Crystal, Symmetry, Theory, Result, experiment
TlMo2F7, I4/mmm, r²SCAN, site magnetic moment (max.) 1.48 μ_B; saturation magnetic polarisation J_s 0.00 T; energy by which FM order is favored over the best competing order -45 meV per magnetic atom, -
FeCoB, Fmmm, GGA-PBE, site magnetic moment (max.) 1.90 μ_B; saturation magnetic polarisation J_s 1.30 T; absolute spin polarisation at the Fermi level 20 %; energy by which FM order is favored over the best competing order 68 meV per magnetic atom, -
Y2FeSi2, C2/m, r²SCAN, site magnetic moment (max.) 2.38 μ_B; saturation magnetic polarisation J_s 0.00 T; absolute spin polarisation at the Fermi level 0.0 %; energy by which FM order is favored over the best competing order -63 meV per magnetic atom, -
Gd3Bi3O8Cl2, P4mm, GGA-PBE, site magnetic moment (max.) 6.82 μ_B; saturation magnetic polarisation J_s 0.29 T; energy by which FM order is favored over the best competing order -3 meV per magnetic atom, -
LiMnP, P4/nmm, HSE06+D3, site magnetic moment (max.) 4.09 μ_B; saturation magnetic polarisation J_s 0.00 T, -
Ni2F5, P-1, r²SCAN+U, site magnetic moment (max.) 1.65 μ_B; saturation magnetic polarisation J_s 0.00 T, -
Cu3Ru4O12, Cmmm, r²SCAN, site magnetic moment (max.) 0.98 μ_B; saturation magnetic polarisation J_s 0.00 T; energy by which FM order is favored over the best competing order -73 meV per magnetic atom, -
Ni3Mo2O8(TeO3), C2/m, r²SCAN+U, site magnetic moment (max.) 1.70 μ_B; saturation magnetic polarisation J_s 0.00 T; energy by which FM order is favored over the best competing order -2 meV per magnetic atom, -
double perovskite Ba2NiMoO6, Fm-3m, HSE, site magnetic moment (max.) 1.74 μ_B; saturation magnetic polarisation J_s 0.00 T, "ordered moment 2.04 μB (for Ni, neutron powder diffraction)"
EuPdP, P63/mmc, r²SCAN, site magnetic moment (max.) 6.68 μ_B; saturation magnetic polarisation J_s 1.26 T; absolute spin polarisation at the Fermi level 83 %; energy by which FM order is favored over the best competing order 1 meV per magnetic atom, -
ThFe12, Cmmm, r²SCAN, site magnetic moment (max.) 2.82 μ_B; saturation magnetic polarisation J_s 1.95 T; absolute spin polarisation at the Fermi level 56 %; energy by which FM order is favored over the best competing order 16 meV per magnetic atom, -
EuIr2GeAs, P4/nmm, r²SCAN, site magnetic moment (max.) 6.79 μ_B; saturation magnetic polarisation J_s 0.00 T; absolute spin polarisation at the Fermi level 0.0 %; energy by which FM order is favored over the best competing order -13 meV per magnetic atom, -